DFT results

tetragonal calcium aluminum telluride CaAl2Te4 (I-4) | HSEsol | net spin moment 0.00 μB per atom
monoclinic Li2BeGeO4 (P21/c) | r²SCAN+rVV10 | net spin moment 0.00 μB per atom
hexagonal scandium hafnium telluride ScHfTe2 (P63/mmc) | DFT-r2SCAN | density 8.21 g/cm3 | energy of cohesion 4.74 eV atom⁻¹ | DOS at EF 0.51 per eV per atom
Hf2GeO6 (P42/mnm) | DFT-PBE | density 8.23 g/cm3 | energy above the lowest-energy combination of other phases 77 meV/atom | energy of cohesion 6.69 eV atom⁻¹
hexagonal potassium tin arsenide KSnAs (P63mc) | HSEsol | formation energy -0.44 eV atom⁻¹
BeCN2 (Pna21) | Slack's formula on r²SCAN's elastic constants | κL (Slack, 300 K) 172.7 W m⁻¹ K⁻¹
trigonal titanium manganese cobalt antimonide Ti2MnCo2Sb3 (P3m1) | DFT-r2SCAN (remark: the magnetic order is undecided) | net spin moment 0.50 μB per atom
monoclinic samarium magnesium platinum oxide Sm2MgPtO6 (P21/c) | DFT-PBE | density 8.36 g/cm3 | energy above the lowest-energy combination of other phases 1 meV/atom
Na2ZnSiS4 (Pc) | r²SCAN+rVV10 | calculated E_gap 3.72 eV
Rb2NaAlP2 (Ibam) | DFT-r2SCAN | density 2.90 g/cm3 | energy above the lowest-energy combination of other phases -77 meV/atom | energy of cohesion 2.84 eV atom⁻¹
ZnCo(SeO3)2 (C2) | r²SCAN+U | largest atomic magnetic moment 2.53 μ_B | magnetisation μ0M 0.00 T | energy advantage of parallel spin alignment over the best alternative arrangement -14 meV per magnetic atom
ZrMn6Sn6 (P6/mmm) | DFT-PBE | density 8.31 g/cm3 | energy above the lowest-energy combination of other phases 23 meV/atom | energy of cohesion 3.82 eV atom⁻¹ | DOS at EF 0.28 per eV per atom
tetragonal Na4SiSe4 (I-42m) | DFT-r2SCAN | density 2.89 g/cm3 | energy of cohesion 3.17 eV atom⁻¹
LiCa2Ir (Fm-3m) | DFT-r2SCAN | net spin moment 0.00 μB per atom
tetragonal lithium tungsten oxide (I-42d), no spin | DFT-PBE | density 4.75 g/cm3 | energy of cohesion 5.72 eV atom⁻¹
chalcopyrite ZnGeAs2 (I-42d) | DFT-r2SCAN | mean atomic volume 22.5 Å3/atom; vs experiment: volume = 22.40 Å³/atom (diffraction)
Ag2FeI4 (I-42m) | r²SCAN+rVV10 | formation energy -0.26 eV atom⁻¹
trigonal Tl2SnTeBr2 (P3m1) | DFT-r2SCAN | formation energy -0.70 eV atom⁻¹
tetragonal lutetium arsenate (I41/amd) | DFT-r2SCAN | calculated lowest direct bandgap 4.72 eV
cubic rubidium zirconium bromide Rb2ZrBr6 (Fm-3m) | DFT-HSE06 | calculated E_gap 3.77 eV
RbBiS2 (R-3m) | r²SCAN+rVV10 | density 5.25 g/cm3 | energy above the lowest-energy combination of other phases -54 meV/atom | energy of cohesion 3.32 eV atom⁻¹
tetragonal silver indium aluminum telluride Ag2InAlTe4 (I-4) | r²SCAN+rVV10 | mean atomic volume 31.8 Å3/atom
rhombohedral lithium tungsten technetium oxide Li2WTcO6 (R3) | r²SCAN+U | net spin moment 0.00 μB per atom
OsB5 (P6/mmm) | DFT-r2SCAN | density 9.29 g/cm3 | energy above the lowest-energy combination of other phases 1377 meV/atom | energy of cohesion 5.25 eV atom⁻¹ | DOS at EF 0.38 per eV per atom
orthorhombic intermetallic Ba3PtSn (Pnma) | DFT-r2SCAN | formation energy -0.78 eV atom⁻¹
trigonal potassium manganese nickel phosphide KMnNi2P2 (P-3m1) | DFT-r2SCAN | mean atomic volume 16.7 Å3/atom
chalcopyrite lithium indium telluride (I-42d) | r²SCAN+rVV10 | bulk modulus B 28 GPa
EuCN2 (R-3m) | DFT-r2SCAN | net spin moment 1.75 μB per atom
trigonal lithium beryllium oxide Li2BeO2 (P3221) | DFT-r2SCAN | calculated lowest direct bandgap 6.75 eV
elpasolite cesium sodium lanthanum chloride (Fm-3m) | DFT-r2SCAN | mean atomic volume 33.2 Å3/atom
monoclinic ruthenium vanadium oxide RuVO5 (C2/c) | r²SCAN+U | mean atomic volume 13.2 Å3/atom
HfIr2B2 (Cc) | DFT-r2SCAN | modulus of rigidity 136.6 GPa | Young's modulus 352 GPa